KCdCl3 in R-3m; vdW-DF3-opt2; volume per atom: 30 Å³/atom
ThCuCsTe$_3$ in Pnma, orthorhombic, nonmagnetic calculation; r2SCAN+rVV10; formation energy: -1.1 eV/atom
K3MnN3 in C2/m; r²SCAN; crystal density: 2.88 g/cm^3; atomization energy per atom: 3.19 eV/atom
antifluorite Rb2O in Fm-3m; diffusion Monte Carlo on cohesion (with LDA's fixed nodes); atomisation energy per atom calculated with diffusion QMC: 2.53 eV/atom; vs experiment: cohesive energy 177.8 kcal/mol (atomization energy per formula unit)
Fe$_2$MgAs$_2$ in P2$_1$/m, monoclinic; r²SCAN; volume per atom: 19 Å³/atom
CdCaSi in P$\bar{6}$2m, hexagonal; r2SCAN+rVV10; net spin moment: 0.0 μ_B/atom
Ga$_2$ZnGeN$_4$ in P$\bar{4}$2m, tetragonal; r2SCANh; volume per atom: 11 Å³/atom
CrO$_5$SiTi in P$\bar{1}$; r2SCAN+U; transport spin polarization for the optimal current direction: 0.0 %; largest altermagnetic band splitting: 0.00 eV; mean altermagnetic band splitting: 0.000 eV
BeMoN2 in R3m; HSE06, on the structure from r2SCAN; optical dielectric constant ε$_∞$ calculated with HSE06: 11.04
SiO2 in Fd-3m; r2SCAN0; volume per atom: 17 Å³/atom; vs experiment: volume 15.04 Å³/atom (diffraction)
Mn$_4$CdCu$_3$O$_{12}$ in Im$\bar{3}$, cubic; r²SCAN; volume per atom: 9 Å³/atom
Pb$_3$Rh$_2$MgTh$_3$ in P6$_3$mc, hexagonal; r²SCAN; volume per atom: 27 Å³/atom
SrGaSiH in P3m1; PBE; volume per atom: 19 Å³/atom; vs experiment: volume 19.00 Å³/atom (diffraction)
CsRbO in Pnma; HSE06; theoretical minimum direct band gap: 3.58 eV
Mn$_2$MgN$_2$ in C2/m, monoclinic; r²SCAN; maximum local moment m$_{max}$: 2.94 μ_B; saturation magnetization: 0.00 T; magnitude of the spin polarisation P at the Fermi energy: 0.0 %; E(lowest non-FM order) − E(FM): -423 meV per magnetic atom
tetragonal double perovskite AuAgCs$_2$Cl$_6$; r²SCAN; net spin moment: 0.0 μ_B/atom